First-principles data

formula; space group; functional; mean atomic volume [A^3/atom]; lab value
HfAuZn4; Cmmm, no. 65; PBEsol; 15; -
La6InGe2; P-62m, no. 189; HSE06; 31; -
Ti3W; Cmcm, no. 63; PBEsol; 16; -
BaCaCdAs2; Cmc21; r²SCAN+D3(BJ)-ATM; 28; -
Ta5W; P4/mmm; r²SCAN; 18; -
Ba2SnTe3; P-3m1, no. 164; PBEsol; 38; -
PtRhNiAl3; I4/mmm, no. 139; PBEsol; 13; -
ZrTaW4; P63mc, no. 186; r²SCAN+SOC; 18; -
Cs2AgAuCl6; I4/mmm; PBEsol; 28; volume 29.98 Å³/atom (diffraction)
LaAs2; P21/c; PBEsol; 24; LaAs2 (Cc): volume 24.90 Å³/atom (295 K, diffraction)
Al2Se5; Cc, no. 9; rev-vdW-DF2; 25; -
Ni2Fe2Co2Pd; Pm; PBEsol; 11; -
NaRhSe2; R-3m, no. 166; PBEsol; 20; -
Mg2ZnHgSi4As8; Pm; PBEsol; 23; -
Li2HCl; R-3m, no. 166; PBEsol; 13; -
SrMgLaIn; F-43m, no. 216; r²SCAN; 33; -
VMn5Ga4; P4/mmm, no. 123; PBEsol; 12; -
Ag5Sn; Cmmm; PBEsol; 18; -
Ag2CuSbSe4; I-42m, no. 121; MACE-MPA-0 (machine-learned potential); 27; -
ZrTiV4N2; Imma, no. 74; GFN1-xTB (tight binding); 11; -
Ir3Ni3GeSi5; Pmm2, no. 25; r²SCAN; 13; -
ordered Bi2Se0.5Te2.5; C2/m, no. 12; SevenNet-0 (machine-learned potential); 36; -
NbSn2PtS8; P2/m, no. 10; r²SCAN+D3(BJ)+SOC; 22; -
MnPdCo3Ni3; Pm, no. 6; PET-OMat-S (machine-learned potential); 12; -